PBEsol run on Cu1 Ni1 Pd1 Sb1 [No. 47] finished: near-Fermi-level density of states (DOS, window half-width ≈ 0.2 eV) = 0.687 states/eV per atom, mean carrier speed at the Fermi energy = 4.472 10⁵ m/s
PBEsol+D3(BJ) run on Ag1 Al5 Cu4 [No. 123], ε_[110] = +2.4%, uniaxial finished: near-Fermi-level density of states (DOS, window half-width ≈ 0.2 eV) = 0.318 states/eV per atom
PBEsol run on Hf3Te2Se [R32] (remark: doubtful) finished: mean atomic volume = 21 Å³/atom
MACE-MPA-0 (machine-learned potential) run on Ca2Cr2O5 [P4/mmm] (remark: not the ground state) finished: bulk modulus B = 130 GPa
PBEsol run on C1 Ga1 Mn1 Nb1 [No. 187] finished: mean atomic volume = 12 Å³/atom
PBEsol run on Ca1 In5 O8 [No. 216] finished: mean atomic volume = 14 Å³/atom
SevenNet-0+D3(BJ) (machine-learned potential) run on C4H2N2O4 [No. 14], at p = 4.5 GPa (remark: without LO-TO splitting) finished: maximum zone-center phonon frequency (no LO-TO splitting) = 2991 cm⁻¹
r2SCAN+rVV10 run on C1 Se2 [No. 136] finished: mean atomic volume = 30 Å³/atom
HISS run on Mo1 Nb2 Ni1 Ti2 [No. 99], +1.5% isotropic strain within the (110) plane finished: computed energy gap = 0.0 eV
r²SCAN run on BeMn3Te4 [P-4m2], on the lattice of BeZn3Te4 finished: maximum local spin moment = 4.426 μB, near-Fermi-level density of states (DOS, window half-width ≈ 0.2 eV) = 0.082 states/eV per atom, spin polarisation in the vicinity of the Fermi level = -66.27 %
LDA run on Co5 Cu1 Ni2 [No. 65] finished: heat of formation = 0.1 eV/atom
r²SCAN run on weberite-type Ag2Te2O7, -1.5% isotropic strain within the (001) plane finished: mean atomic volume = 13 Å³/atom
r²SCAN run on Y3SnN [Pm-3m] (remark: doubtful: two programs disagree under PBEsol) finished: average nearest-neighbour interatomic distance = 2.594 Å, Sn-site bond length averaged over the 12 nearest neighbours = 3.388 Å
PBEsol+DMFT run on Al1 Ti6 W5 [No. 71] finished: maximum long-time d-shell magnetic moment in the paramagnetic phase = 0.115 μB, max. instantaneous d moment = 1.602 μB, quasiparticle mass enhancement = 1.070
SCAN run on TiZrCN [P4mm] finished: heat of formation = -1.5 eV/atom
PBEsol+SOC run on UZnGa [P63/mmc] finished: magnetic moment = 0.6 μB/atom
HSE06 run on Al1 As1 O4 [No. 4] finished: mean atomic volume = 16 Å³/atom; vs experiment: Al1 As1 O4 (P3121): volume = 13.63 Å³/atom (293 K, diffraction)
r2SCAN+rVV10 run on As1 Mo1 P1 Ta1 [No. 44], ε_[100] = -0.75%, uniaxial finished: near-Fermi-level density of states (DOS, window half-width ≈ 0.2 eV) = 0.359 states/eV per atom, mean carrier speed at the Fermi energy = 5.015 10⁵ m/s
MS2 run on Bi1 O6 Pb2 Sc1 [No. 225], constrained to the Pb2ScNbO6 lattice finished: computed E_g^dir = 2.631 eV
r²SCAN run on C2 N5 Nb6 Ti1 [No. 44] finished: near-Fermi-level density of states (DOS, window half-width ≈ 0.4 eV) = 0.428 states/eV per atom
SG4 run on Pb1 Te2 Zn1 [No. 160], (0001) biaxial strain, ε_∥ = +2%, ε_⊥ = 0 finished: electron effective mass = 0.18 mₑ
PBEsol run on Ru13 Sn3 [No. 221] finished: mass density = 11.77 g/cm^3, average nearest-neighbour interatomic distance = 2.655 Å, lattice parameter a = 6.177 Å, mean radius of the first coordination shell around the ruthenium site = 2.814 Å
HSE06 run on Pb3SnTi2O9 [Pm] finished: computed energy gap = 3.5 eV
PET-MAD-S 1.6 (machine-learned potential) run on rocksalt InTe, ε_[110] = +2%, uniaxial finished: strain energy per atom = 1.130 meV/atom, uniaxial stress (tension positive) = 0.608 GPa